Calculated properties

## LuGaO$_{3}$ (Cm, no. 8)
MACE-MPA-0 (machine-learned potential) results
energy of formation: -2.79 eV/atom

## CsK3Tl4O4 (P1)
DFT-r2SCAN results
energy of formation: -1.08 eV/atom

## ilmenite-type TaLiO$_{3}$
MACE-MPA-0+D3(BJ) (machine-learned potential) results
energy of formation: -2.87 eV/atom
expt.: TaLiO3 (rhombohedral, R3c): formation enthalpy -1416 kJ/mol (powder, 298 K, oxide melt solution calorimetry with thermochemical cycle)

## AlAuMn$_{2}$ (Pmmm, no. 47)
PET-OMat-S (machine-learned potential) results
energy of formation: -0.14 eV/atom